Volume: theory against experiment

Sr3Ge2B6O16 (P-1)
- calculated, r²SCAN+rVV10: 10.79 Å³/atom
- calculated, r2SCAN meta-GGA: 10.94 Å³/atom
- expt.: 10.87 Å³/atom (293 K, diffraction)

BaGa4 (I4/mmm)
- calculated, DFT-LDA: 21.26 Å³/atom
- calculated, DFT (PBEsol): 21.74 Å³/atom
- calculated, HSE06 hybrid DFT: 22.62 Å³/atom
- expt.: 22.48 Å³/atom (diffraction)

NdCrOS2 (C2/m)
- calculated, r2SCAN meta-GGA: 16.86 Å³/atom
- expt.: 16.55 Å³/atom (diffraction)

TlZn(SO4)Cl (P21/c)
- calculated, r2SCAN meta-GGA: 17.52 Å³/atom
- expt.: 17.54 Å³/atom (diffraction)

Na5NbO5 (C2/c)
- calculated, r2SCAN meta-GGA: 13.88 Å³/atom
- expt.: 13.87 Å³/atom (diffraction)

UIr3 (Pm-3m)
- calculated, DFT (PBEsol): 16.01 Å³/atom
- calculated, r2SCAN meta-GGA: 16.35 Å³/atom
- calculated, HSE06 hybrid DFT: 15.99 Å³/atom
- expt.: 16.28 Å³/atom (diffraction)
- expt.: 16.45 Å³/atom (diffraction)

Mn5(SO3)2(SO4)(OH)4·2H2O (P21/m)
- calculated, r²SCAN+U: 10.82 Å³/atom
- expt.: 10.86 Å³/atom (293 K, diffraction)

SrCu(SeO3)2 (C2/c)
- calculated, r2SCAN meta-GGA: 15.33 Å³/atom
- calculated, r²SCAN+U: 15.34 Å³/atom
- expt.: 15.26 Å³/atom (diffraction)

okayamalite (Ca2SiB2O7)
- calculated, r²SCANh: 10.04 Å³/atom
- calculated, DFT (PBEsol): 10.07 Å³/atom
- calculated, r2SCAN meta-GGA: 10.1 Å³/atom
- expt.: 10.19 Å³/atom (diffraction)

SiC3H9Cl (P21/m)
- calculated, r²SCAN+D4: 11.02 Å³/atom
- calculated, PET-MAD-S 1.6+D3(BJ) (machine-learned potential): 10.72 Å³/atom
- calculated, PET-OMat-S+D3(BJ) (machine-learned potential): 10.85 Å³/atom
- expt.: 11.72 Å³/atom (157 K, diffraction)

ScAl3C3 (P63/mmc)
- calculated, DFT (PBE): 11.73 Å³/atom
- calculated, HSE06 hybrid DFT: 11.52 Å³/atom
- calculated, r2SCAN meta-GGA: 11.58 Å³/atom
- expt.: 11.68 Å³/atom (diffraction)

Pb3ZrF10 (Cmcm)
- calculated, PBE0: 14.69 Å³/atom
- calculated, r2SCAN meta-GGA: 14.43 Å³/atom
- expt.: 14.49 Å³/atom (diffraction)